First-principles data

formula; symmetry; case; functional; remark; result; lab value
NaO3; P21; -; MACE-MPA-0 (machine-learned potential); -; volume per atom 14.9 Å3/atom; NaO3 (Imm2): volume = 13.33 Å³/atom (diffraction)
In3Al2GaP5Bi; Cm; -; PET-OMAD-S+D3(BJ) (machine-learned potential); -; "Voigt–Reuss–Hill shear modulus 27.34 GPa; VRH-averaged elastic modulus E 72.34 GPa; highest Gamma-point phonon wavenumber of the calculated cell 445.5 1/cm; ΔH_mix relative to In3Al3P5Bi (Cm) and In3Ga3P5Bi (Cm) 2.294 meV/atom; Hill-averaged Poisson ratio 0.323; isotropic aggregate V_P 4.639 km/s"; -
Lu2Co2Al intermetallic; Immm; -; DFT (r2SCAN); -; volume per atom 17.1 Å3/atom; -
ScSeCl; Pmmn; -; MS2; -; calculated smallest direct gap 1.796 eV; -
K2Ca2I5Br; P1; -; DFT-PBEsol; doubtful; direction-averaged hole mass m_h (harmonic mean) 1.377 m0; -
AgIn3As2S2; P-4m2; at 3 gigapascals; DFT (LDA); without LO-TO splitting; highest phonon wavenumber at q = 0 (without LO–TO splitting) 308 1/cm; -
AcAg2BS4; I222; under uniaxial strain of -3.6% in the [100] direction, other dimensions fixed; DFT-PBEsol; without LO-TO splitting; highest phonon wavenumber at q = 0 (without LO–TO splitting) 667 1/cm; -
Tc2As3P5; P1; lattice fixed to that of Mn2As3P5; mBJ; -; calculated smallest direct gap 0.807 eV; -
Sc2SbSe; P4/mmm; on the lattice of Sc2AsSe; hybrid DFT (HSE06); -; calculated band gap E_g 0.00 eV; -
TiGeO4; I-4m2; (001)-plane biaxial strain: -3%; PET-OMat-S (machine-learned potential); -; "E(ε) − E(0) 17.40 meV/atom; mean biaxial stress (tension positive) -8.490 GPa"; -
In4GeS3; I4/mmm; -; PET-MAD-S 1.6 (machine-learned potential); without LO-TO splitting; highest phonon wavenumber at q = 0 (without LO–TO splitting) 203 1/cm; -
rock-salt CaO; Fm-3m; +0.8% uniaxial strain along [110]; hybrid DFT (HSE06); -; calculated band gap E_g 5.29 eV; unstrained CaO (rock-salt, Fm-3m): band gap = 7.09 eV
manganese phosphide (MnP2); P6/mmm; -; WC; not the ground state; total magnetic moment per atom 0.00 μ_B/atom; -
HgCuSTe; R3m; -; MACE-MPA-0 (machine-learned potential); without LO-TO splitting; highest phonon wavenumber at q = 0 (without LO–TO splitting) 265 1/cm; -
cesium tin gallium fluoride (CsSnGaF6); P1; uniaxial strain ∥ [001]: -2.4%; DFT-PBEsol; doubtful; "average nearest-neighbor distance 2.055 angstrom; min. F–1NN distance 1.848 angstrom"; -
Nb4Ru; I4/m; -; DFT (r2SCAN); without LO-TO splitting; highest phonon wavenumber at q = 0 (without LO–TO splitting) 254 1/cm; -
Cd2SSe; P-4m2; (110) biaxial strain, ε_∥ = +4.5%, ε_⊥ = 0; DFT (r2SCAN); -; calculated band gap E_g 0.94 eV; -
Pb2CdSe2Te; P3m1; -; DFT (r2SCAN); -; conduction-band effective mass 0.21 m0; -
vanadium zinc bromide (VZnBr4); C2/m; -; HSE06+D3(BJ); not the ground state; calculated band gap E_g 2.91 eV; -
strontium titanium tin oxide (Sr2TiSnO6); I4/m; -; DFT-PBEsol; -; volume per atom 12.5 Å3/atom; -
Zr2N2Se; P63/mmc; -0.5% biaxial strain in the (0001) plane; DFT (r2SCAN); -; volume per atom 15.2 Å3/atom; -
Au2Ga2S3Se; C2; lattice fixed to that of Ag2Ga2S3Se; PET-OMAD-S (machine-learned potential); without LO-TO splitting; highest phonon wavenumber at q = 0 (without LO–TO splitting) 336 1/cm; -
gallium bismuth sulfide (GaBiS2); P2/c; -; hybrid DFT (HSE06); doubtful: it includes the strain energy of another functional's geometry; heat of formation -0.45 eV/atom; -
Li2Ag2SeTe; P-6m2; -; DFT-PBEsol; -; heat of formation -0.49 eV/atom; -